Calculations on Sc$_{16}$Ge$_{15}$VO$_{56}$ (R$\bar{3}$m) with DFT-r2SCAN yield a mean atomic volume of 10.1 Å^3/atom. Calculations on AgGaTeSe (Cc) with r2SCAN+rVV10 yield a mean atomic volume of 27.2 Å^3/atom. With DFT-r2SCAN, we obtain for Sc$_{3}$Mg$_{3}$Pd$_{2}$ (P4/mmm) a mean atomic volume of 20.5 Å^3/atom. With DFT-HSE06, we obtain for silver dimolybdate (P$\bar{1}$) a mean atomic volume of 14.3 Å^3/atom. In the lab, it shows a volume of 13.36 Å³/atom (diffraction). With DFT-r2SCAN, we obtain for Pt2PdSi (Cmcm) a mean atomic volume of 14.8 Å^3/atom. Calculations on RaTiO$_{3}$ (R3m) with DFT-HSE06 yield a mean atomic volume of 13.8 Å^3/atom. With DFT-r2SCAN, we obtain for Tl$_{2}$SiSe$_{3}$ (P$\bar{1}$) a mean atomic volume of 30.0 Å^3/atom. Calculations on Th$_{3}$Ge$_{2}$ (P4/mbm) with DFT-r2SCAN yield a mean atomic volume of 26.6 Å^3/atom. Experiment gives Th3Ge2 (P4/mbm) a volume of 26.51 Å³/atom (diffraction).